Simulation summary

* Nb$_{4}$ZnSnC$_{2}$ [P$\bar{6}$m2, no. 187]: DFT (r2SCAN) volume 15.2 Å³ per atom
* Zr4VCr3Ge4 [C2/m]: DFT (r2SCAN) (remark: doubtful: the cells may be in different spin or electronic states, so their differences needn't come from the stated change) volume 17.3 Å³ per atom
* CuNiBi$_{2}$In$_{8}$ [I4/mmm, no. 139]: DFT (PBEsol) volume 25.3 Å³ per atom
* indium tantalate (InTaO$_{4}$) [C2/m, no. 12]: PET-MAD-S 1.6 (machine-learned potential) volume 14.2 Å³ per atom [measured: InTaO4 (P2/c): volume 11.98 Å³/atom (diffraction)]
* tolovkite (IrSbS): DFT (r2SCAN) volume 18.7 Å³ per atom [measured: IrSbS (Pca21): volume 18.23 Å³/atom (diffraction)]
* Si$_{7}$C [I$\bar{4}$2m, no. 121]: DFT (r2SCAN) volume 17.1 Å³ per atom
* HgMg$_{3}$Se$_{3}$Te [P3m1, no. 156], (11$\bar{2}$0)-plane biaxial strain: +2.4%: SOGGA volume 28.7 Å³ per atom
* KAgSnCl$_{6}$ [P312, no. 149]: hybrid DFT (HSE06) volume 31.0 Å³ per atom
* In$_{4}$P$_{2}$AsSb [P$\bar{4}$2m, no. 111]: DFT (r2SCAN) volume 28.6 Å³ per atom
* Ta2Mo5 [I4/mmm]: PET-MAD-S 1.6 (machine-learned potential) volume 16.4 Å³ per atom
* Zr$_{2}$ZnGa$_{5}$ [Cmmm, no. 65]: PET-MAD-S 1.6 (machine-learned potential) volume 17.1 Å³ per atom
* InBN$_{2}$ [I$\bar{4}$2d, no. 122]: DFT (PBEsol) volume 9.5 Å³ per atom
* CdAlSbS [R3m]: DFT (LDA) volume 25.9 Å³ per atom
* HfZrSi$_{2}$O$_{8}$ [I$\bar{4}$, no. 82], (001)-plane biaxial strain: -1.2%: PET-OMat-S (machine-learned potential) volume 9.8 Å³ per atom
* RbMgH$_{2}$F [P4/mmm, no. 123]: CAM-B3LYP volume 13.6 Å³ per atom
* GeTe [Cmcm]: rVV10 volume 32.1 Å³ per atom [measured: GeTe (Fm-3m): volume 27.16 Å³/atom (diffraction)]